GGA-PBE run on Mg₃Cd₃Zn₂O₈ (Pmm2, #25) finished: lattice constant a = 3.146 Å, lattice constant b = 8.994 Å, lattice constant c = 6.418 Å, density = 6.117 g/cm³, mean distance to the nearest neighbour = 2.150 Å
GGA-PBEsol run on InGa₄As₂Sb₃ (I-4m2, #119) finished: lattice constant a = 4.265 Å, lattice constant c = 30.00 Å, density = 5.531 g/cm³, mean distance to the nearest neighbour = 2.574 Å, shortest distance from Ga to its first shell of neighbours = 2.517 Å, longest distance from Ga to its first shell of neighbours = 2.629 Å
GGA-PBEsol run on Au₄C₃ (R-3m, #166), at 5 GPa finished: lattice constant a = 3.157 Å, lattice constant c = 33.16 Å, density = 14.34 g/cm³, mean distance to the nearest neighbour = 2.079 Å, shortest distance from Au to its first shell of neighbours = 2.030 Å, longest distance from Au to its first shell of neighbours = 2.250 Å
GGA-PBE run on Er₃Hf₆Mo₄Ni (P6₃/mmc, #194) finished: lattice constant a = 9.010 Å, lattice constant c = 8.308 Å
GGA-PBEsol run on TiSiC₂ (R3m, #160), -1% biaxial strain in the (0001) plane finished: lattice constant a = 3.138 Å, lattice constant c = 16.08 Å, density = 3.633 g/cm³, mean distance to the nearest neighbour = 1.922 Å, shortest distance from Ti to its first shell of neighbours = 1.983 Å, longest distance from Ti to its first shell of neighbours = 2.071 Å
rev-vdW-DF2 run on PbGePBr (Pmn2₁, #31), +2% biaxial strain in the (010) plane finished: lattice constant a = 3.948 Å, lattice constant b = 11.30 Å, lattice constant c = 4.711 Å, density = 6.175 g/cm³, mean distance to the nearest neighbour = 2.657 Å, shortest distance from P to its first shell of neighbours = 2.394 Å
GGA-PBEsol run on Hf₂ZrTi₂S₁₀, 2D sheet finished: lattice constant a = 6.092 Å, lattice constant b = 17.58 Å, mean distance to the nearest neighbour = 2.450 Å, height between the outermost atoms = 2.891 Å, shortest distance from S to its first shell of neighbours = 2.425 Å, longest distance from S to its first shell of neighbours = 2.539 Å
GGA-PBEsol run on hexagonal CdS finished: lattice constant a = 4.130 Å, lattice constant c = 6.721 Å, density = 4.833 g/cm³, mean distance to the nearest neighbour = 2.525 Å, shortest distance from Cd to its first shell of neighbours = 2.525 Å, longest distance from Cd to its first shell of neighbours = 2.530 Å; vs lab value: a = 4.135, c = 6.712 Å (wurtzite, 298 K, X-ray diffraction), density = 4.82 g/cm³ (hexagonal, 298 K)
GGA-PBEsol run on PdPb₄ (Ccce, #68), +1% uniaxial strain along [010] finished: lattice constant a = 6.704 Å, lattice constant b = 12.32 Å, lattice constant c = 6.528 Å, density = 11.52 g/cm³, mean distance to the nearest neighbour = 2.862 Å, shortest distance from Pd to its first shell of neighbours = 2.862 Å
GGA-PBE run on DyCrB4 (Pbam) finished: lattice constant a = 5.931 Å, lattice constant b = 11.46 Å, lattice constant c = 3.441 Å
GGA-PBE run on CdZnSeTe (R3m) finished: lattice constant a = 4.368 Å, lattice constant c = 21.36 Å, density = 5.425 g/cm³, mean distance to the nearest neighbour = 2.578 Å
PBE+U run on LiCdFeF₆ (P-31c, #163) finished: lattice constant a = 5.204 Å, lattice constant c = 9.731 Å; vs lab value: a = 5.118, c = 9.543 Å (LiCaAlF6 type)
GGA-PBEsol run on Cu₂GaAlO₄ (P-3m1, #164), -1.2% biaxial strain in the (0001) plane finished: lattice constant a = 2.877 Å, lattice constant c = 11.42 Å, density = 5.839 g/cm³, mean distance to the nearest neighbour = 1.873 Å, shortest distance from Cu to its first shell of neighbours = 1.849 Å, longest distance from Cu to its first shell of neighbours = 1.855 Å
GGA-PBE run on Dy3Tb5FeAl3 (P63mc) finished: lattice constant a = 10.24 Å, lattice constant c = 6.821 Å
r²SCAN run on HfTa₄W₂C₇ (R3m, #160), +0.75% biaxial strain in the (0001) plane finished: lattice constant a = 3.177 Å, lattice constant c = 53.69 Å, density = 14.37 g/cm³, mean distance to the nearest neighbour = 2.226 Å, shortest distance from Hf to its first shell of neighbours = 2.285 Å, longest distance from Hf to its first shell of neighbours = 2.286 Å
r²SCAN run on FeB-type YPt, +2.4% uniaxial strain along [001] finished: lattice constant a = 7.046 Å, lattice constant b = 4.430 Å, lattice constant c = 5.697 Å, density = 10.61 g/cm³, mean distance to the nearest neighbour = 2.909 Å, shortest distance from Pt to its first shell of neighbours = 2.891 Å
GGA-PBEsol run on VSnS₄ (Cmmm, #65) finished: lattice constant a = 8.046 Å, lattice constant b = 8.065 Å, lattice constant c = 3.735 Å, density = 4.082 g/cm³, mean distance to the nearest neighbour = 2.378 Å, shortest distance from S to its first shell of neighbours = 2.344 Å
r²SCAN run on ThFe₂ (Fd-3m, #227), at 3 GPa finished: lattice constant a = 7.405 Å, density = 11.25 g/cm³, mean distance to the nearest neighbour = 2.769 Å, shortest distance from Fe to its first shell of neighbours = 2.618 Å, longest distance from Fe to its first shell of neighbours = 2.618 Å, change in volume = -2.966 %
GGA-PBEsol run on CuAu-I-type PtMn (remark: not the ground state) finished: lattice constant a = 2.866 Å, lattice constant c = 3.504 Å, density = 14.43 g/cm³, mean distance to the nearest neighbour = 2.679 Å, shortest distance from Pt to another atom = 2.679 Å; vs lab value: a = 2.726, c = 3.712 Å (diffraction)
GGA-PBE run on δ-HAlO₂ (Pmn2₁, #31) finished: lattice constant a = 2.863 Å, lattice constant b = 4.267 Å, lattice constant c = 4.772 Å, density = 3.418 g/cm³, mean distance to the nearest neighbour = 1.370 Å; vs lab value: a = 2.832, b = 4.224, c = 4.713 Å (diffraction, on the paper's own axes), density = 3.533 g/cm³ (δ)
PBE+D3(BJ) run on VSnS₃Se (P3m1, #156), -1.2% uniaxial strain along [1-100] finished: lattice constant a = 3.486 Å, lattice constant c = 11.56 Å, density = 4.666 g/cm³, mean distance to the nearest neighbour = 2.488 Å, shortest distance from Se to its first shell of neighbours = 2.655 Å, longest distance from Se to its first shell of neighbours = 2.655 Å
GGA-PBEsol run on β-Si₃N₄, +0.8% biaxial strain in the (11-20) plane finished: lattice constant a = 7.659 Å, lattice constant c = 2.934 Å, density = 3.148 g/cm³, mean distance to the nearest neighbour = 1.740 Å, shortest distance from N to its first shell of neighbours = 1.735 Å, longest distance from N to its first shell of neighbours = 1.750 Å; vs lab value: unstrained Si3N4 (β, P63/m): a = 7.606 Å, density = 3.2 g/cm³ (whisker)
GGA-PBEsol run on HfSiC₂ (P3m1, #156) finished: lattice constant a = 3.309 Å, lattice constant c = 16.54 Å, density = 7.327 g/cm³, mean distance to the nearest neighbour = 1.974 Å
GGA-PBE run on Sc₅AlN₆ (C2/m, #12), -1% uniaxial strain along [100] finished: lattice constant a = 16.15 Å, lattice constant b = 3.147 Å, lattice constant c = 5.467 Å, density = 4.244 g/cm³, mean distance to the nearest neighbour = 2.195 Å, shortest distance from N to its first shell of neighbours = 2.140 Å
r²SCAN run on PbGe (P63mc), -0.75% biaxial strain in the (11-20) plane finished: lattice constant a = 4.449 Å, lattice constant c = 7.299 Å, density = 7.380 g/cm³, mean distance to the nearest neighbour = 2.728 Å, shortest distance from Pb to its first shell of neighbours = 2.728 Å, longest distance from Pb to its first shell of neighbours = 2.743 Å
GGA-PBEsol run on CrMoCN (P-6m2, #187), at 2 GPa finished: lattice constant a = 2.762 Å, lattice constant c = 10.82 Å, density = 8.083 g/cm³, mean distance to the nearest neighbour = 2.053 Å, shortest distance from C to its first shell of neighbours = 2.026 Å, longest distance from C to its first shell of neighbours = 2.155 Å
GGA-PBE run on Pb₂HfTiO₆ (P4/mmm, #123) finished: lattice constant a = 5.737 Å, lattice constant c = 4.098 Å, density = 9.072 g/cm³, mean distance to the nearest neighbour = 2.172 Å
GGA-PBE run on Sc₂InAlN₄ (C2/m, #12), +0.8% uniaxial strain along [100] finished: lattice constant a = 10.44 Å, lattice constant b = 3.178 Å, lattice constant c = 5.517 Å, density = 5.318 g/cm³, mean distance to the nearest neighbour = 2.176 Å, shortest distance from In to its first shell of neighbours = 2.267 Å
GGA-PBE run on Ni3CdGe4O8 (Pm) (remark: not the ground state) finished: lattice constant a = 8.511 Å, lattice constant b = 3.113 Å, lattice constant c = 8.667 Å, density = 5.134 g/cm³, mean distance to the nearest neighbour = 1.922 Å, β of the conventional cell = 95.18 °
r²SCAN run on KLaHfTiO₆ (F-43m, #216), at 9 GPa finished: lattice constant a = 7.883 Å, density = 6.784 g/cm³, mean distance to the nearest neighbour = 2.105 Å, shortest distance from Ti to its first shell of neighbours = 1.922 Å, longest distance from Ti to its first shell of neighbours = 1.922 Å, change in volume = -4.211 %
LDA run on CrNbN2 (R-3m) finished: lattice constant a = 3.029 Å, lattice constant c = 13.89 Å, density = 7.808 g/cm³, mean distance to the nearest neighbour = 2.069 Å
r²SCAN run on cubic CsPbBr3 (Pm-3m), -1.6% uniaxial strain along [111] finished: lattice constant a = 5.938 Å, density = 4.601 g/cm³, mean distance to the nearest neighbour = 3.208 Å, shortest distance from Pb to its first shell of neighbours = 2.969 Å, longest distance from Pb to its first shell of neighbours = 2.969 Å, mean transverse strain = 0.638 %; vs lab value: unstrained CsPbBr3 (orthorhombic, Pnma): density = 4.87 g/cm³ (300 K); unstrained CsPbBr3 (perovskite, Pm-3m): a = 5.874 Å (high-temperature form)